Within PET-OMat-S (machine-learned potential), YSc2Pb4 in Immm (remark: doubtful: it relaxed to a cell whose proportions differ from the given one's by over 8%) is found to have a formation energy of -0.23 eV/atom. Zr2BiAs in R-3m, #166 was studied in RPA@r2SCAN, where its formation energy equals -0.83 eV/atom. V3IrGaTe8 in R3m, #160 was studied in SevenNet-0 (machine-learned potential), where its formation energy equals -0.35 eV/atom. AgHg2AlS4 in I-42m, #121 was studied in LDA (remark: doubtful: it includes the strain energy of another functional's geometry), where its formation energy equals -0.54 eV/atom. Within HSE06, WGaCl6 in F-43m, #216 (remark: doubtful: it includes the strain energy of another functional's geometry) is found to have a formation energy of -0.78 eV/atom. Within r2SCAN+D4, ordered In0.6Ga0.4As in C2, #5 (remark: doubtful: it includes the strain energy of another functional's geometry) is found to have a formation energy of -0.39 eV/atom. In2GeS5 in P1 was studied in SCAN (remark: doubtful: it includes the strain energy of another functional's geometry), where its formation energy equals -0.50 eV/atom. Within r²SCAN, Ag4Au5Cu in P2/m, #10 is found to have a formation energy of -0.06 eV/atom. Ga2Al6N4Sb3As in Cm, #8 was studied in GGA-PBEsol, where its formation energy equals -0.36 eV/atom. LaPt2Ni in P4/mmm, #123 was studied in BEEF-vdW, where its formation energy equals -0.66 eV/atom. Within rev-vdW-DF2, CaMgP2Te3Se3 in P1, #1 is found to have a formation energy of -0.57 eV/atom. Within MACE-MPA-0 (machine-learned potential), Al2CO in R-3m, #166 is found to have a formation energy of -1.25 eV/atom. Re3Cr2 in P4/mmm, #123 was studied in mBEEF, where its formation energy equals 0.15 eV/atom. Within MACE-MPA-0 (machine-learned potential), A15 Zr3Au in Pm-3n is found to have a formation energy of -0.35 eV/atom. Within HSE06, MgZrCd in P4/nmm, #129 is found to have a formation energy of -0.11 eV/atom. Within GGA-PBEsol, CaYCo in Cmcm, #63 (spins ferromagnetic) is found to have a formation energy of -0.09 eV/atom. ScPt2Ga in Cmcm, #63 was studied in LDA (remark: doubtful: it includes the strain energy of another functional's geometry), where its formation energy equals -1.05 eV/atom. CaAs in P-62m, #189 was studied in HSE06 (remark: doubtful: it includes the strain energy of another functional's geometry), where its formation energy equals -1.21 eV/atom. Fe4Pt3Pd in Pmmm, #47 was studied in MACE-MPA-0 (machine-learned potential), where its formation energy equals -0.19 eV/atom. TaRh in Pmma, #51 was studied in r2SCAN+SOC, where its formation energy equals -0.50 eV/atom. Within GGA-PBEsol, ScZr5 in Cm is found to have a formation energy of -0.02 eV/atom. In the lab, TiNi3 (P63/mmc) shows a formation enthalpy of -140.3 kJ/mol. TiNi3 in I4/mmm, #139 was studied in TM (remark: doubtful: it includes the strain energy of another functional's geometry), where its formation energy equals -0.41 eV/atom. Mn2CoSi3 in Cmmm, #65 was studied in RPA@PBEsol (remark: not the ground state; doubtful: it includes the strain energy of another functional's geometry), where its formation energy equals -0.19 eV/atom. 2H-MoSSe in P63mc, #186 was studied in rev-vdW-DF2, where its formation energy equals -0.62 eV/atom. Sc4RhAu2Ga in R-3m, #166 was studied in HSE06, where its formation energy equals -0.88 eV/atom. Within SOGGA11, Ag7Ni2 in I4/mmm (started as Immm) is found to have a formation energy of 0.05 eV/atom. Within MACE-MPA-0 (machine-learned potential), PtCoNi2Al4 in Amm2, #38 is found to have a formation energy of -0.71 eV/atom. Within rVV10, HfPoSe4 in P2/m is found to have a formation energy of -0.65 eV/atom. Experimentally, Nb3Al (Pm-3n) has a formation enthalpy of -0.2 eV/atom (powder, 298 K, Knudsen effusion vapour pressure). Within GGA-PBEsol, Nb3Al in P4/mmm, #123 is found to have a formation energy of -0.16 eV/atom. Fe6In2SnSb in P-6m2, #187 was studied in GAM, where its formation energy equals 0.29 eV/atom. TaMoCo in I4mm, #107 was studied in GGA-PBEsol, where its formation energy equals 0.10 eV/atom. Within SCAN, KAlSeS in P-1, #2 (P-1 order with 43% unlike pairs) (remark: doubtful: it includes the strain energy of another functional's geometry) is found to have a formation energy of -1.40 eV/atom.